Computed values

We ran PBE on PtWTa2Si4 (Pm, no. 6) (-0.75% uniaxial deformation along [010]) and found that its volume per atom is 15.2 Å³/atom.
When KScZr2O6 (P4/mmm) is calculated with PBEsol, the volume per atom is 13.4 Å³/atom.
We ran MACE-MPA-0 (machine-learned potential) on Mo3TiN4 (P2/m, no. 10) and found that its volume per atom is 10.0 Å³/atom.
We ran rev-vdW-DF2 on Sc2Ge2Te5 (P-3m1, no. 164) (+1.2% uniaxial deformation along [11-20]) and found that its volume per atom is 28.7 Å³/atom.
We ran PBE on Ge13Si3 (Cm, no. 8) (-0.5% uniaxial deformation along [010]) and found that its volume per atom is 23.2 Å³/atom.
We ran PBE on SiSn (Pmma, no. 51) and found that its volume per atom is 27.7 Å³/atom.
We ran PBE on sodium tetrafluoroantimonate (R-3m, no. 166) and found that its volume per atom is 14.9 Å³/atom. Experiment gives NaSbF4 (P21/c) a volume of 15.83 Å³/atom (diffraction).
We ran MACE-MPA-0 (machine-learned potential) on spinel CuRh4FeS8 (F-43m) and found that its volume per atom is 16.5 Å³/atom.
We ran PBE on GeSi5N8 (I-4, no. 82) (biaxially strained by +1% in the (110) plane) and found that its volume per atom is 10.2 Å³/atom.
When NbHf5N6 (P-3m1, no. 164) (biaxially strained by -1% in the (0001) plane) is calculated with LDA, the volume per atom is 10.9 Å³/atom.
We ran PBE on Hg4GeS6 (Cc, no. 9) (biaxially strained by +0.75% in the (001) plane) and found that its volume per atom is 25.6 Å³/atom.
We ran PBE on Ni5Fe (P-3m1, no. 164) (at 8 GPa) and found that its volume per atom is 10.6 Å³/atom.
When HfNbO4 (I41/amd) is calculated with PBE, the volume per atom is 10.7 Å³/atom.
When In3Li (Pm-3m, no. 221) is calculated with PBEsol+D3(BJ), the volume per atom is 21.0 Å³/atom.
When actinium nitride (P63mc, no. 186) is calculated with PBEsol, the volume per atom is 24.2 Å³/atom.
When NaK3Se2O6 (P-3, no. 147) is calculated with r2SCAN, the volume per atom is 17.1 Å³/atom.
We ran PBE+D3(BJ) on rock-salt zinc(II) oxide and found that its volume per atom is 9.9 Å³/atom. In the lab, ZnO (P63mc) shows a volume of 11.80 Å³/atom (diffraction).
When NiAs-type titanium monoantimonide (+3% uniaxial deformation along [0001]) is calculated with PET-OMat-S (machine-learned potential), the volume per atom is 22.4 Å³/atom. Experimentally, unstrained TiSb (P63/mmc) has a volume of 22.91 Å³/atom (diffraction).
When Pb2SSe (R-3m, no. 166) is calculated with WC, the volume per atom is 27.6 Å³/atom.
When ZnMg3O4 (P4/mmm, no. 123) is calculated with PBE, the volume per atom is 9.8 Å³/atom.
We ran PBE on delafossite CuScO2 (R-3m, no. 166) (+2.4% uniaxial deformation along [0001]) and found that its volume per atom is 13.1 Å³/atom. Experimentally, unstrained CuScO2 (R-3m) has a volume of 12.75 Å³/atom (diffraction).
When CrMo2NbN4 (P2/m, no. 10) (+0.75% uniaxial deformation along [100]) is calculated with PBEsol, the volume per atom is 9.6 Å³/atom.
We ran PBEsol on AlMgNaO3 (C2/c, no. 15) and found that its volume per atom is 11.3 Å³/atom.
We ran PBEsol on Ti2MoZrSi4 (Pmmm, no. 47) and found that its volume per atom is 15.0 Å³/atom.